First-principles data

[r2SCAN meta-GGA] SrCa2Zn2Ga2 in R-3m: mean Bader basin volume V_Bader of Sr = 21.2 Å^3, mean Bader basin volume V_Bader of Ca = 17.2 Å^3, mean Bader basin volume V_Bader of Zn = 26.5 Å^3, mean Bader basin volume V_Bader of Ga = 35.2 Å^3
[r2SCAN meta-GGA] RhPd3Sn4 in Pm: zz component of the Rh electric-field-gradient tensor in its principal axis system = -2.55 ×10²¹ V/m², Rh-site field-gradient asymmetry parameter = 0.71
[r2SCAN meta-GGA] SrMg2Zn2In2 in R-3m (remark: metallic, and in good metals electrons carry most of the heat): ratio of bulk to shear moduli (K/G) = 1.33, longitudinal sound velocity = 4.26 km/s, transverse wave speed c_T = 2.61 km/s, average speed of sound = 2.88 km/s, Debye temperature = 296 K, minimum lattice contribution to the thermal conductivity = 0.63 W m-1 K-1
[HSE06 hybrid DFT] KPbVO5 in C2/c: computed E_g (direct) = 2.80 eV, computed band gap in the presence of spin-orbit coupling = 2.69 eV, computed minimum vertical band gap in the presence of SOC = 2.80 eV
[r2SCAN meta-GGA] Ru2AlGe in P4/mmm: computed VBM–CBM gap = 0.00 eV
[r²SCAN+rVV10] Ba2AuSe in Cmcm: ⟨q_Bader⟩(Ba) = 1.32 e, ⟨q_Bader⟩(Au) = -1.20 e, ⟨q_Bader⟩(Se) = -1.45 e
[r2SCAN meta-GGA] CsRb2OsO4 in I-4m2: electron effective mass m* = 8.30 m_e
[r2SCAN meta-GGA] BiMo2S2 in P2_1/m: small-sphere absorption in water over the 400–700 nm range = 7.1 μm²/μm³, small-sphere absorption in water over the 700–1350 nm range = 4.2 μm²/μm³
[r2SCAN meta-GGA] Pd2SbTe3 in P-3m1: Im ε_inter at ħω = 0.5 eV = 115, Im ε_inter at ħω = 0.75 eV = 68, Im ε_inter at ħω = 1 eV = 53, Im ε_inter at ħω = 1.25 eV = 37, Im ε_inter at ħω = 1.5 eV = 29, Im ε_inter at ħω = 2 eV = 20
[r2SCAN meta-GGA] K2B4O5(OH)4 in Pbcn: modulus of elasticity in shear = 15.1 GPa, elastic modulus = 39.0 GPa, Poisson ratio (ν) = 0.30, volumetric mass density = 2.19 g/cm^3, bulk modulus = 30.5 GPa, Ranganathan–Ostoja-Starzewski anisotropy index = 1.3
[r²SCAN+rVV10] LaPoCl in P4/nmm: energy separation ΔE to the next valence band = 0.00 eV
[r2SCAN meta-GGA] CaAgZn in C2/m: electronic DOS at the Fermi energy = 0.54 per eV per atom
[r2SCAN meta-GGA] ordered Ba0.5Ca0.5Pd2In in P-6m2: Im ε_inter at ħω = 0.5 eV = 80, Im ε_inter at ħω = 0.75 eV = 27, Im ε_inter at ħω = 1 eV = 13, Im ε_inter at ħω = 1.25 eV = 7.1, Im ε_inter at ħω = 1.5 eV = 5.2, Im ε_inter at ħω = 2 eV = 8.1
[GW (G0W0@r²SCAN)] RbTbS2 in R-3m (remark: 4f levels left out): computed VBM–CBM gap = 4.00 eV
[r²SCAN shifted to the HSE06 gap] K2Sb(SO4)F3 in P212121: index of refraction along a at a wavelength of 589 nm = 1.62, b-axis refractive index at 589 nm = 1.58, n (E ∥ c, λ = 589 nm) = 1.62
[r²SCAN+rVV10] Ba3Sn2Sb4 in C2/m: free-carrier plasma frequency = 1.36 eV, rms electron group velocity at E_F = 3.55 ×10⁵ m/s, resistivity–mean free path product (ρλ) = 102 ×10⁻¹⁶ Ω m², lowest Drude plasma frequency = 0.81 eV, largest principal value of ω_p = 1.74 eV, electrical resistivity times electron mean free path (ρ·λ) for transport along the best axis = 66.9 ×10⁻¹⁶ Ω m²
[r2SCAN meta-GGA] MgTiPt4Zn2 in P4/mmm: free-carrier plasma frequency = 5.19 eV, rms electron group velocity at E_F = 6.68 ×10⁵ m/s, resistivity–mean free path product (ρλ) = 12.7 ×10⁻¹⁶ Ω m², lowest Drude plasma frequency = 1.91 eV, largest principal value of ω_p = 6.21 eV, electrical resistivity times electron mean free path (ρ·λ) for transport along the best axis = 9.07 ×10⁻¹⁶ Ω m²
[r2SCAN meta-GGA] BaInSn6 in Amm2: electronic DOS at the Fermi energy = 0.44 per eV per atom
[r²SCAN+rVV10] MnTaS4 in C2/m: Im ε_inter at ħω = 3 eV = 7.6, Im ε_inter at ħω = 5 eV = 6.3
[r2SCAN meta-GGA] Gd2Y3S6 in C2/m: nearest-neighbour Y–S distance = 2.74 Å, nearest-neighbour Gd–S distance = 2.77 Å
[r²SCAN+U] CrMoF5 in P2_1/c: 46 component of the elastic stiffness tensor in Voigt notation = 10.1 GPa
[r2SCAN meta-GGA] CaLa2Pt9 in R-3m: free-carrier plasma frequency = 3.18 eV, rms electron group velocity at E_F = 3.31 ×10⁵ m/s, resistivity–mean free path product (ρλ) = 18.2 ×10⁻¹⁶ Ω m², lowest Drude plasma frequency = 2.26 eV, largest principal value of ω_p = 3.55 eV, electrical resistivity times electron mean free path (ρ·λ) for transport along the best axis = 14.9 ×10⁻¹⁶ Ω m²
[r2SCAN meta-GGA] V4AuGeN2 in P-6m2: enthalpy of formation = -0.77 eV atom⁻¹
[r2SCAN meta-GGA] Rh2PtAl in Cmmm: L* = 85, CIE 1976 a* coordinate = 0.00, CIELAB b* (+ yellow, − blue) = 7, CIELAB chroma C* = 7
[r²SCAN+rVV10] C9H11Br2NO2 in P-1: zz component of the N electric-field-gradient tensor in its principal axis system = -9.70 ×10²¹ V/m², N-site field-gradient asymmetry parameter = 0.03, absolute value of the nuclear quadrupole coupling constant of nitrogen = 4.79 MHz, maximum nitrogen nuclear quadrupole resonance (NQR) frequency = 3.63 MHz
[r²SCAN+rVV10] Y3In3ZrSe8 in R-3m: 11 component of the elastic stiffness tensor in Voigt notation = 78.9 GPa, 12 component of the elastic stiffness tensor in Voigt notation = 18.9 GPa, 13 component of the elastic stiffness tensor in Voigt notation = 19.0 GPa, 33 component of the elastic stiffness tensor in Voigt notation = 61.6 GPa, 44 component of the elastic stiffness tensor in Voigt notation = 23.7 GPa, 14 component of the elastic stiffness tensor in Voigt notation = -8.3 GPa
[r²SCAN+rVV10 shifted to the HSE06 gap] BaSrVS4 in P2_1/m: computed absorption edge offset above E_g = 0.01 eV, lowest photon energy with direct absorption coefficient α_dir ≥ 10 μm⁻¹ = 1.46 eV, linear absorption coefficient (direct transitions, 589 nm) = 1.1 per μm, ideal solar cell efficiency for a 0.5 μm thick absorber with direct absorption only = 30.5 %
[r2SCAN meta-GGA] CaCu2Al3 in P6/mmm: bulk modulus = 89 GPa
[r2SCAN meta-GGA] Mg4NiPt3 in I4/mmm: free-carrier plasma frequency = 6.44 eV, rms electron group velocity at E_F = 8.45 ×10⁵ m/s, resistivity–mean free path product (ρλ) = 10.6 ×10⁻¹⁶ Ω m², lowest Drude plasma frequency = 5.42 eV, largest principal value of ω_p = 6.90 eV, electrical resistivity times electron mean free path (ρ·λ) for transport along the best axis = 8.80 ×10⁻¹⁶ Ω m²
[r²SCAN+U] FeP2TeO8 in P-1: Te 5p orbital occupancy per atom = 1.8, occupied Te 5p band center relative to the valence band maximum = -6.97 eV, O 2p orbital occupancy per atom = 4.9, occupied O 2p band center relative to the valence band maximum = -4.70 eV
[r²SCAN+U] RbNiScF6 in Imma: absolute value of the nuclear quadrupole coupling constant of nickel = 15.0 MHz, maximum nickel nuclear quadrupole resonance (NQR) frequency = 7.51 MHz, zz component of the Sc electric-field-gradient tensor in its principal axis system = 2.50 ×10²¹ V/m², Sc-site field-gradient asymmetry parameter = 0.81, absolute value of the nuclear quadrupole coupling constant of scandium = 13.3 MHz, maximum scandium nuclear quadrupole resonance (NQR) frequency = 2.65 MHz
[r2SCAN meta-GGA] β-Ga2Se3: bulk modulus = 35 GPa [measured: bulk modulus 51 GPa (powder, high-pressure X-ray diffraction)]